DFT-r2SCAN run on BaAcAl6 in Amm2, no. 38 finished: formation energy from the elements = -0.34 eV/atom
DFT-r2SCAN run on carlfriesite (CaTe3O8) finished: magnetic moment per atom = 0.00 Bohr magnetons per atom
r2SCAN+rVV10 run on AcBeGe(10-12) surface in P6_3/mmc, no. 194 finished: surface formation energy = 1.17 J m-2
DFT-r2SCAN run on UCu2Si2 in I4/mmm, no. 139 finished: theoretical density = 8.80 g/cc, ΔE vs. competing phases = -72 meV/atom, cohesive energy = 4.95 eV/atom, D(EF) = 0.44 per eV per atom
r2SCAN+rVV10 run on MnBrCl in P2/m finished: maximum local magnetic moment = 4.44 Bohr magnetons, volume magnetization μ0M = 0.00 T, energy of the lowest non-ferromagnetic order relative to the ferromagnetic state = -4 meV per magnetic atom
DFT-r2SCAN run on Li2URh2 in I4/mmm, no. 139 finished: formation energy from the elements = -0.37 eV/atom
DFT-r2SCAN run on MgSiF6 in R-3 finished: average volume per atom = 11.2 Å3/atom
DFT-PBE run on CsSrCu8 in Cmcm finished: magnetic moment per atom = 0.00 Bohr magnetons per atom
VASP (PBEsol) run on silicon doped with 2×10¹³ cm⁻³ of aluminum at a strain of +0.3% (remark: the next with an even envelope) finished: energy separation to the next level = 20.1 meV
DFT-r2SCAN run on ReAl6H in Cmcm, no spin finished: average volume per atom = 14.3 Å3/atom
r2SCAN+rVV10 run on La3SnS(1 0 0) surface in Pm-3m, no. 221 finished: surface formation energy = 0.62 J m-2
r2SCAN+rVV10 run on YZrTe(0 0 1) surface in I4/mmm, no. 139 finished: workfunction = 2.36 eV
DFT-PBE run on BaPt in Cmcm, no. 63 finished: magnetic moment per atom = 0.00 Bohr magnetons per atom
band alignment in G0W0 (on r2SCAN's bands) run on NiInAsO6(11-20) surface in P312, no. 149 finished: quasiparticle ionisation energy (IE) from G_0W_0 = 8.93 eV, EA (G0W0, most stable surface) = 6.23 eV
DD-r2SCANH run on potassium tetrasilicate in P6_3/m, no. 176 finished: calculated E_gap = 9.01 eV
DFT-r2SCAN run on Ca2(CN2)Cl2 in C2/m, no. 12 finished: calculated Eg^dir = 5.18 eV
Our DFT code (PBEsol) run on Si: the Si(001) surface with 4 N and 2 H added, structure acaff8 finished: E_rel (start = 0) = -5.52 eV
DFT-HSE06 run on Rb3MoHO4 in I4/mcm, no. 140 finished: calculated Eg^dir = 2.96 eV
DFT-r2SCAN run on CaRh2Sb in Fm-3m, no. 225 finished: theoretical density = 8.67 g/cc, cohesive energy = 4.41 eV/atom, D(EF) = 0.42 per eV per atom
DFT-HSE06 run on K3VMo3O13·2H2O in C2/m finished: calculated Eg^dir = 4.46 eV
DFT-r2SCAN run on ScZrNi2Pb2 in R3m, no. 160 finished: theoretical density = 9.26 g/cc, ΔE vs. competing phases = -11 meV/atom, cohesive energy = 4.58 eV/atom, D(EF) = 0.53 per eV per atom
VASP (PBEsol with hybrid band edges) run on WSe2, doped with 10^20.7 cm⁻³ Ta, grown at 1000 °C with anion share 0.6 (remark: an upper limit) finished: log₁₀(compensating charge density/cm⁻³) = 12
r2SCAN+rVV10 run on Hf2Au in I4/mmm finished: average volume per atom = 20.1 Å3/atom; vs expt.: volume 20.19 Å³/atom (diffraction)
r2SCAN+rVV10 run on ThCu2P2 in P-3m1, no. 164 finished: theoretical density = 7.82 g/cc, ΔE vs. competing phases = 37 meV/atom, cohesive energy = 5.21 eV/atom